crystal, space group, case, theory, shear modulus G [GPa], Young's modulus [GPa], experiment
Ag5Fe3F14, R-3m, -, DFT-r2SCAN, 23, 61, -
tetragonal Hf2FeRh2Sn2, P-4m2, -, DFT (LDA), 66, 176, -
MnSi2, I4/mmm, -, DFT-r2SCAN, 140, 331, -
Ca4Cu2Fe2O9, Pmc21, -, r2SCAN+U, 57, 151, -
orthorhombic CsFeO2, -, -, r2SCAN+U, 26, 68, -
rhombohedral TlFeO3, R3c, -, r2SCAN+U, 68, 179, -
rhombohedral Li7Ti2S6, R-3, -, DFT-r2SCAN, 35, 88, -
rhombohedral Sc4NbS8, R-3m, -, DFT-r2SCAN, 45, 110, -
hexagonal FeInO3, -, -, r2SCAN+U, 75, 198, -
rhombohedral Y2Mn3Al, R-3m, -, DFT-r2SCAN, 49, 117, -
tetragonal Au4O5Te, I-4m2, -, DFT-r2SCAN, 39, 102, -
triclinic Na2FeAlMo2O10, P1, -, r2SCAN+U, 32, 85, -
Er2CrFe2Ge5, Ibam, -, DFT-r2SCAN, 60, 150, -
hexagonal Fe3Sn, -, -, DFT-r2SCAN, 52, 136, -
triclinic Mg6ZnFe17O31N, P1, -, DFT-r2SCAN, 75, 197, -
rhombohedral Cr6Ga2GeCN2, R-3m, -, DFT-r2SCAN, 77, 194, -
TiTc2O6, Pbcn, no spin, r2SCAN+U, 116, 301, -
rhombohedral Mo3N4, R-3m, -, DFT-r2SCAN, 217, 543, -
alpha-RhBi2, -, -, r2SCAN+rVV10, 46, 120, -
triclinic yttrium metaborate, P1, -, r2SCAN+rVV10, 33, 85, -
trigonal Li2NbF6, P-31m, -, DFT-r2SCAN, 32, 82, -
tetragonal Y2Cu2O5, I41/amd, -, DFT-r2SCAN, 48, 129, -
NiAs-type manganese telluride, -, -, DFT-r2SCAN, 25, 65, "MnTe (F-43m): Young's modulus = 34 GPa (film, nanoindentation on the)"
rhombohedral Ti2CoNi3ZnGa, R3m, -, DFT-r2SCAN, 64, 172, -